First-principles data

HSE06 predicts that Al2NP (space group Pmc21, #26) has a calculated lowest direct band-gap energy E_dir of 1.575 eV.
optB88-vdW gives Sc2PN (space group P4/mmm, #123) (P = 1.5 GPa) a softest optical mode frequency at q = 0 (negative if unstable) of -157.1 cm^-1.
PBEsol predicts that SnTeSe (space group Pmn21, #31) has a heat of formation of -0.1 eV atom⁻¹.
BEEF-vdW gives MgSiP2 (space group Cm) a heat of formation of -0.4 eV atom⁻¹.
r2SCAN gives Zr4CdGa (space group I422, #97) (uniaxially strained by -1% along [110]) a DOS near EF (about ±0.2 eV) of 1.104 states/eV per atom, an energy relative to the unstrained structure of 0.697 meV/atom and a uniaxial stress σ (positive in tension) of -0.745 GPa.
PBEsol gives InY2AlN4 (space group I-4, #82) an electron band mass of 0.36 m0.
HSE06+D3 predicts that 3R-MoSe2 (space group R3m) (-1% uniaxial strain along [11-20]) (remark: without LO-TO splitting) has an ω_max(Γ) of 372 cm^-1. In experiments on MoSe2 (monolayer, P63/mmc), the highest zone-centre phonon is 355.1 cm⁻¹ (monolayer, 4 K, near-resonant Raman).
PBEsol+D3(BJ) gives MgAg2GeS4 (space group I-4, #82) a calculated energy band gap of 1.2 eV.
r2SCAN predicts that In2GaAl2As5 (space group Imm2, #44) has an electron band mass of 0.08 m0.
MS-B86bl gives Ti2Nb2C3 (space group I4/mmm, #139) a DOS near EF (about ±0.2 eV) of 0.567 states/eV per atom.
OFR2 predicts that Rb2BaPtO4 (space group I-4m2, #119) has a heat of formation of -1.5 eV atom⁻¹.
PBEsol predicts that Ag2TeS3 (space group Cc, #9) (remark: doubtful) has a mean high-frequency relative permittivity of 12.44 and a polarization-averaged long-wavelength refractive index of 3.527.
HSE06 gives CaSnS2 (space group P4/mmm) (-3% biaxial strain in the (001) plane) a calculated energy band gap of 0.0 eV.
r2SCAN gives Mg2Ge2P3As (space group C2, #5) (remark: doubtful) an electron band mass of 0.40 m0.
HSE06 gives rocksalt tantalum carbide (under biaxial strain of +1.6% in the (110) plane, other dimensions fixed) a calculated energy band gap of 0.0 eV.
r2SCAN predicts that Cs2NaNbSe4 (space group I-42m, #121) has a heat of formation of -1.3 eV atom⁻¹.
PBEsol predicts that BaCa2Bi2 (space group P-3m1, #164) (remark: doubtful) has a mean high-frequency relative permittivity of 9.409 and a polarization-averaged long-wavelength refractive index of 3.067.
PBEsol predicts that copper thiophosphate (space group I-42m, #121) has an electron band mass of 0.52 m0.
PBEsol predicts that HfV2PtS8 (space group C2/m, #12) (at the lattice parameters of HfSn2PtS8) has a DOS near EF (about ±0.4 eV) of 0.577 states/eV per atom, a near-EF spin polarization of 70.93 % and a maximum atom-resolved spin moment of 1.089 μ_B.
SevenNet-l3i5 (machine-learned potential) gives NbPtAl2 (space group P4/mmm) a volume of 16 A^3/atom.
PBEsol+D3(BJ) gives Al2PSb (space group P3m1, #156) (under biaxial strain of +3% in the (0001) plane, other dimensions fixed) (remark: doubtful: the gap is so narrow that the bands may be crossed or inverted) a calculated energy band gap of 0.1 eV.
HSE06+D3 predicts that scandium iodide (space group R-3, #148) has a calculated lowest direct band-gap energy E_dir of 3.397 eV.
r2SCAN predicts that BaCaAg2Sn2 (space group Imm2, #44) ((100) biaxial strain, ε = -0.75%) has a DOS near EF (about ±0.2 eV) of 0.268 states/eV per atom, an energy relative to the unstrained structure of 0.774 meV/atom and a mean in-plane stress (negative in compression) of -0.604 GPa.
r2SCAN predicts that YScNb2O8 (space group I-4, #82) has a density ρ of 5.324 g/cm3, a nearest-neighbor distance averaged over all atoms of 1.941 angstrom, a lattice parameter along the a axis of 5.101 angstrom, a lattice parameter c of 10.73 angstrom, an average nearest-neighbor distance around Y (CN = 8) of 2.328 angstrom and an average nearest-neighbor distance around Sc (CN = 8) of 2.254 angstrom.
PBEsol predicts that MgLu2SiO6 (space group I4/m, #87) has an εs of 41.
r2SCAN predicts that IrRh3 (space group P-6m2) has a ρλ perpendicular to the c-axis of 4.493 10⁻¹⁶ Ω m² and a ρλ along the c-axis of 2.991 10⁻¹⁶ Ω m².
HSEsol gives corundum-type vanadium sesquioxide (space group R-3c, #167) ((10-10) biaxial strain, ε = -1.2%) a magnetization M of 0.8 Bohr magnetons per atom.
optB88-vdW predicts that Ag3Bi (space group Pmmn, #59) (remark: doubtful: it includes the strain energy of another functional's geometry) has a heat of formation of 0.1 eV atom⁻¹.
PBEsol predicts that RuPd5 (space group P-62m) (remark: without LO-TO splitting) has an ω_max(Γ) of 230 cm^-1.
HSE06 predicts that Be4Se3O (space group P-43m, #215) (at the lattice parameters of Be4S3O) has a calculated lowest direct band-gap energy E_dir of 2.430 eV.
HSE06 gives trirutile zinc tantalate a calculated energy band gap of 4.5 eV. Measurements on ZnTa2O6 (Pbcn) find a band gap of 4.36 eV.
SCAN+rVV10 gives ZrPt2S4Se2 (space group Cm, #8) (remark: doubtful: the cells may differ in a second way, such as a distortion that only some of them made, so their differences needn't come from the stated change) an electron band mass of 0.79 m0.